Simulation summary

rev-vdW-DF2 run on lime (CaO) finished: volume = 13.8 Å³/atom; vs experiment: volume 13.92 Å³/atom (300 K, diffraction)
r2SCAN0 run on Rb4GeP4Se12 in Pca2_1, no. 29, r2SCAN+rVV10 optimized structure finished: computed VBM–CBM gap = 3.10 eV; vs experiment: Rb4GeP4Se12 (orthorhombic): band gap 2.0 eV
DFT-r2SCAN run on ZB InP finished: elastic constant C33 = 98.1 GPa, elastic constant C44 = 45.9 GPa, elastic constant C66 = 45.9 GPa; vs experiment: C44 45.6 GPa
HSEsol run on C15 Bi2Rb finished: Debye temperature = 119 K; vs experiment: Debye temperature 127 K (single crystal, calorimetric, low-temperature specific heat)
DFT-r2SCAN run on nantokite (CuCl) finished: computed minimum direct band gap = 0.93 eV; vs experiment: band gap 3.4 eV
DFT-r2SCAN run on magnetite (Fe3O4) in Fd-3m, no. 227 finished: formation energy per atom = -1.64 eV per atom; vs experiment: formation enthalpy -267 kcal/mol (spinel, 298 K)
B3LYP run on Tl3AsSe3 in R3m, no. 160 (remark: it relaxed far from the starting structure) finished: incompressibility = 5 GPa
LAK run on double hexagonal close-packed La finished: spin moment per La atom = 0.48 Bohr magnetons